γ'-MoC in P6$_{3}$/mmc, no. 194 by rVV10 => bulk modulus 316 GPa
FeV2O4 in Fd-3m by r²SCAN => bulk modulus 203 GPa
B1 PbS by SCAN => bulk modulus 56 GPa [experiment: bulk modulus = 52.9 GPa]
Ta2AlC MAX phase in P63/mmc, on the r2SCAN structure by RPA => bulk modulus 202 GPa [experiment: bulk modulus = 251 GPa (MAX phase)]